First-principles data

Calculations on CaSn(OH)₂Br₂ (P3m1) with r²SCAN yield a volume per atom of 18.3 Å³ per atom.

Calculations on Mo₂CrPtN (P4/mmm) with r²SCAN yield a volume per atom of 13.2 Å³ per atom.

With r²SCAN, we obtain for Cs₉Tl₄O₃ (I23) a volume per atom of 38.6 Å³ per atom. Measurements on Cs9Tl4O3 (I23) find a volume of 37.36 Å³/atom (298 K, diffraction).

With r²SCAN, we obtain for Sc₂CrHfS₆ (R3) a volume per atom of 20.5 Å³ per atom.

Calculations on Zn2InGa2 (I4/mmm) with r²SCAN yield a volume per atom of 18.5 Å³ per atom.

With r²SCAN, we obtain for HfVMn₄ (R3m) a volume per atom of 14.8 Å³ per atom.

With r²SCAN, we obtain for InTaSe₂ (P-6m2) a volume per atom of 22.8 Å³ per atom.

Calculations on SrBi2SnO6 (R3) with r²SCAN yield a volume per atom of 15.6 Å³ per atom.

Calculations on NiCu₂Zn (Pmm2) with r²SCAN yield a volume per atom of 11.5 Å³ per atom. When NiCu2Zn (P4/mmm) is measured, the volume is 12.01 Å³/atom (diffraction).

With r²SCAN, we obtain for δ-TiH₂ a volume per atom of 7.1 Å³ per atom. Experiment gives it a volume of 7.25 Å³/atom (diffraction).

With r2SCAN+rVV10, we obtain for C₁₂H₁₄CdCl₄N₂ (P2₁/c) a volume per atom of 11.5 Å³ per atom.

Calculations on Sc₁₁Rh₄In₉ (Cmmm) with r²SCAN yield a volume per atom of 20.6 Å³ per atom.

With r²SCAN, we obtain for CaAgF₄ (I4₁/a) a volume per atom of 13.6 Å³ per atom.

With r2SCAN+rVV10, we obtain for K₃Pm₂SmTe₆ (C2/m) a volume per atom of 36.3 Å³ per atom.

With r2SCAN+U, we obtain for La4FeGa3O12 (P-1) a volume per atom of 11.9 Å³ per atom.

Calculations on C₁₅H₁₁BrO (P-1) with r2SCAN+rVV10 yield a volume per atom of 10.1 Å³ per atom.

With r²SCAN, we obtain for Li₂PtCl₆ (Pnnm) a volume per atom of 21.6 Å³ per atom.

Calculations on Rb₂Au₂Se₃ (C2/c) with r2SCAN+rVV10 yield a volume per atom of 30.7 Å³ per atom.

With r²SCAN, we obtain for LaIr₃Cu₂ (P6/mmm) a volume per atom of 16.7 Å³ per atom.

With r²SCAN, we obtain for BaLa₂TiN₄ (Cmcm) a volume per atom of 18.3 Å³ per atom.

With r²SCAN, we obtain for YVIr₂Sb₂ (Pmn2₁) a volume per atom of 20.8 Å³ per atom.

Calculations on K₃BiBr₆ (P2₁/c) with r2SCAN+rVV10 yield a volume per atom of 35.2 Å³ per atom.

Calculations on ScHf₄N₄ (I4/m) with r²SCAN yield a volume per atom of 12.9 Å³ per atom.

Calculations on MgTa₂Pd₉ (I4/mmm) with r²SCAN yield a volume per atom of 15.3 Å³ per atom.

With r²SCAN, we obtain for Ba₆AgIn₅ (Cmmm) a volume per atom of 38.0 Å³ per atom.

Calculations on Cs2RbGaBi2 (Ibam) with r2SCAN+rVV10 yield a volume per atom of 44.4 Å³ per atom.

With r2SCAN+rVV10, we obtain for BaCuBr₄ (I-4m2) a volume per atom of 36.0 Å³ per atom.

Calculations on ScTa₂Ga₄ (I4/mmm) with r²SCAN yield a volume per atom of 17.1 Å³ per atom.

With r²SCAN, we obtain for HfAg4Zn5 (P4/mmm) a volume per atom of 15.9 Å³ per atom.

With r2SCAN+rVV10, we obtain for Cs₂K₂ZnBi₂ (R-3m) a volume per atom of 48.0 Å³ per atom.

Calculations on Cs₂K₃TlF₆ (C2/m) with r²SCAN yield a volume per atom of 21.9 Å³ per atom.

Calculations on BaMgAg₂Zn₂ (P-3m1) with r²SCAN yield a volume per atom of 23.2 Å³ per atom.